DFT results

Formula & Symmetry & Case & Method & Volume [Å³ per atom] & experiment \\
\hline
Al3Pd2Sc3Si & P-62m & - & DFT (PBEsol) & 17 & - \\
CaO6Sb2Sn & R3 & - & MACE-MPA-0 (machine-learned potential) & 17 & - \\
BaVF6 & R-3m & - & DFT (r2SCAN) & 14 & - \\
1T-manganese(IV) oxide & P-3m1 & - & rVV10 & 11 & MnO2 (P42/mnm): volume = 9.24 Å³/atom (diffraction) \\
AuCa2Sb & P4/mmm & - & DFT (PBEsol) & 25 & - \\
Ti3NbMoSi3 & P4mm & - & DFT (r2SCAN) & 15 & - \\
Ba4OTe3 & Pm-3m & - & r2SCAN+D3(BJ) & 39 & - \\
AlCuRh2 & P4/mmm & - & DFT (LDA) & 13 & - \\
AuCu4Zr & F-43m & - & OFR2 & 14 & - \\
K2Se4TaTl & I-42m & (001)-plane biaxial strain: -3.6% & PET-OMat-S (machine-learned potential) & 31 & - \\
Ag3K2RbSb2 & R-3m & - & PET-OMat-S+D3(BJ) (machine-learned potential) & 30 & - \\
Ta2NbRu6Pt3 & C2/m & at 8 GPa & HSEsol & 14 & - \\
AsSc2Te & P63/mmc & (0001)-plane biaxial strain: -2% & DFT (LDA) & 21 & - \\
TiV5 & P-3m1 & - & DFT (r2SCAN) & 14 & - \\
Ba2I6NaTl & R3 & - & DFT (r2SCAN) & 49 & - \\
Ag3Al2Au3GaY3 & Imm2 & - & DFT (r2SCAN) & 20 & - \\
Hf3S2Se3Te & P3m1 & - & DFT (LDA) & 23 & - \\
Pb2S3Sn & Imm2 & - & DFT (LDA) & 24 & - \\
Bi3SSb2 & P-3m1 & - & SCAN & 29 & - \\
ScHfNi & P4/nmm & - & hybrid DFT (HSE06) & 20 & - \\
Cu3Al2 & I4/mmm & - & PET-OMAD-S (machine-learned potential) & 13 & - \\
CPd2V2 & R-3m & - & DFT (r2SCAN) & 12 & - \\
AsCa2NSr & P4/mmm & - & WC & 23 & - \\
AlF6Sb & R-3 & - & hybrid DFT (HSE06) & 15 & - \\